Simulation summary

PET-OMat-S (machine-learned potential) predicts that the (11-20) surface of 2H-LiNbS2 [P63/mmc] (5.1 Å film) has a surface formation energy of 1.2 J/m2. MACE-MPA-0 (machine-learned potential) gives Ga3AsSb2 [#156] an average volume per atom of 28 Å³/atom. DFT (PBE) predicts that HfZr2CN2 [#164] has a density of electronic states g(E) within roughly 0.2 eV on either side of the Fermi level of 0.278 states/eV per atom. DFT-LDA gives Sn3GeS6Se2 [#12] a θ_D from the mean sound velocity of 284.4 K. DFT (r2SCAN) predicts that a neutral vacancy on the C sublattice (VC) in LaBC [#107] (simulation box of 24 atoms) has an avg. 1NN radial relaxation around the defect (+ outward, − inward) of -1.338 Å and a maximum displacement of a host atom from its unrelaxed position of 1.338 Å. DFT (PBEsol) gives a neutral Si interstitial (Si_i) in SiGe [#8] (supercell of 36 atoms, under germanium-rich conditions) an energy of formation of 3.2 eV. DFT (PBEsol) predicts that Sn on the Lu site (SnLu) in LuSc2N3 (lutetium scandium nitride) [#12] (sublattice concentration 1/5) (remark: doubtful: it includes the strain energy of another functional's geometry) has an energy of substitution of 4.6 eV. MACE-MPA-0+D3(BJ) (machine-learned potential) gives B1 silver chloride an average volume per atom of 21 Å³/atom. When it is measured, the volume is 21.33 Å³/atom (diffraction). DFT (PBEsol) predicts that BaNiS2 (barium nickel sulfide) [#129] has a density of electronic states g(E) within roughly 0.4 eV on either side of the Fermi level of 0.526 states/eV per atom. DFT (PBE) gives a neutral vacancy on the Hf sublattice (VHf) (site 2 of 2) in Hf3ZrO8 (hafnium zirconium oxide) [#121] (simulation box of 48 atoms) a total spin magnetic moment of the cell of 4 μ_B and a maximum local spin moment of 0.602 μ_B. hybrid DFT (HSE06) predicts that S substituting for P in K4ZnP2 [R-3m] (1 in 8) has a theoretical largest eigenvalue gap in the neighborhood of the Fermi level of 1.103 eV, a theoretical E_LUMO − E_HOMO of 0.000 eV and a maximum local spin moment of 0.015 μ_B. PBEsol+D3 predicts that a fluorite-type Al2Cu(110) slab [#225] (12.2 Å thick film) (remark: doubtful: it includes the strain energy of another functional's geometry) has a surface formation energy of 1.7 J/m2.